{"formula": "olivine iron(III) phosphate", "sg": "Pnma", "measured": "volume = 11.32 Å³/atom (diffraction)", "xc": "r2SCAN+rVV10", "volume [Å³ per atom]": 11.2}
{"formula": "monoclinic RbNa3SnO3", "sg": "P21", "xc": "r²SCAN", "volume [Å³ per atom]": 21.0}
{"formula": "DyCrB4", "sg": "Pbam", "xc": "GGA-PBEsol", "volume [Å³ per atom]": 9.5}
{"formula": "orthorhombic CrMoI2Cl4", "sg": "Fdd2", "xc": "r2SCAN+U+rVV10", "volume [Å³ per atom]": 28.6}
{"formula": "Na3Fe5Mo2O10", "sg": "P-1", "xc": "r2SCAN+U", "volume [Å³ per atom]": 10.8}
{"formula": "hexagonal Zr7Rh3", "sg": "P63mc", "xc": "r²SCAN", "volume [Å³ per atom]": 20.9}
{"formula": "orthorhombic NaCrO3", "sg": "Pnma", "xc": "r2SCAN+U", "volume [Å³ per atom]": 9.9}
{"formula": "monoclinic Na2CrMn3P3", "sg": "C2/c", "xc": "r²SCAN", "volume [Å³ per atom]": 17.7}